Simulation summary

Ga₃AlN₃P (Pm) by DFT-PBEsol → atomic volume 13.0 A^3/atom
Ba₂ScBiN₆ (P4/mmm), uniaxial strain ε = +1.6% along [110] by CHGNet 0.3.0 (machine-learned potential) → atomic volume 16.6 A^3/atom
Mg₃Ag₄Al (I4/mmm) by DFT-PBEsol → atomic volume 17.1 A^3/atom
Cr₆Al₂GaB₆ (C2/m), +1% isotropic strain within the (100) plane by DFT-PBEsol → atomic volume 9.4 A^3/atom
Au₁₂Zn₃Cu (Im3̄m) by PET-OMAD-S (machine-learned potential) → atomic volume 16.0 A^3/atom
RbKH2S2O6 (P1), +1.5% uniaxial strain along [001] by DFT-PBEsol → atomic volume 14.3 A^3/atom
Sn₂Hg₂SeTe₃ (R3̄m) by PET-OMAD-S (machine-learned potential) → atomic volume 27.6 A^3/atom
wurtzite HgSe (P6₃mc) by SCAN → atomic volume 29.2 A^3/atom; vs lab value: HgSe (F-43m): volume = 27.98 Å³/atom (diffraction)
Ti₈Rh (I4/mmm) by GFN1-xTB (tight binding) → atomic volume 16.8 A^3/atom
Sr2PbSnO (P4/mmm) by DFT-PBEsol → atomic volume 25.7 A^3/atom
Fr₂PtF₆ (Fm3̄m) by hybrid DFT (HSE06) → atomic volume 22.6 A^3/atom
BaZrS3 (I4/mcm) by N12 → atomic volume 24.0 A^3/atom
BaMoSe₄ (I4₁/a) by hybrid DFT (HSE06) → atomic volume 32.5 A^3/atom
Na₆CdSn₂ (C2/m) by AM05 → atomic volume 28.9 A^3/atom
Bi2OS2 (P4/nmm) by PET-MAD-S 1.6+D3(BJ) (machine-learned potential) → atomic volume 21.6 A^3/atom
Ga₇AlTeSe₇ (P3m1) by HSE06+D3 → atomic volume 25.8 A^3/atom